Calculated properties

[DFT-r2SCAN] CoMn2Cr (Fm-3m, no. 225) (remark: doubtful: the run may have ended in a false, metastable or unconverged electronic or spin state): bulk modulus = 154 GPa
[Stillinger-Weber (force field)] ordered CdS0.25Se0.25Te0.5 (I-42m, no. 121): bulk modulus = 48 GPa
[PET-OMat-S (machine-learned potential)] Al8MoTi3 (Cm, no. 8): bulk modulus = 111 GPa
[PET-OMat-S (machine-learned potential)] CsAg2TlSe2 (P-3m1): bulk modulus = 29 GPa
[DFT-PBEsol] BaTeSe2 (P4mm, no. 99): bulk modulus = 43 GPa
[PET-MAD-S 1.6 (machine-learned potential)] Mo3NbTa2 (R-3m, no. 166), fixed Hf2NbMo3 cell: bulk modulus = 194 GPa
[PET-OMat-S (machine-learned potential)] Ca2SrTe3 (P-3m1, no. 164): bulk modulus = 35 GPa
[PET-OMAD-S (machine-learned potential)] Bi3Ga3Au4 (P3m1, no. 156): bulk modulus = 77 GPa
[DFT (LDA)] rock-salt LaN (Fm-3m): bulk modulus = 136 GPa; vs experiment: bulk modulus = 135 GPa (rocksalt (B1), powder, 300 K, high-pressure XRD)
[PET-OMat-S (machine-learned potential)] ordered Hg0.6Zn0.4S0.4Te0.6 (Imm2, no. 44): bulk modulus = 43 GPa
[MACE-MPA-0 (machine-learned potential)] CsCl-type neptunium monotelluride: bulk modulus = 67 GPa; vs experiment: NpTe (Fm-3m): bulk modulus = 62 GPa
[DFT-PBEsol] RbKGe2H6 (Pm): bulk modulus = 13 GPa
[PET-MAD-S 1.6 (machine-learned potential)] Mo3NbZr2 (R-3m, no. 166): bulk modulus = 135 GPa
[r2SCAN+rVV10] Bi2Sb2Te3 (R-3m, no. 166): bulk modulus = 36 GPa
[MACE-MPA-0 (machine-learned potential)] Al5Cu4Ir (C2/m, no. 12): bulk modulus = 132 GPa
[DFT-r2SCAN] Ga2Al6Mn (P-62m, no. 189): bulk modulus = 94 GPa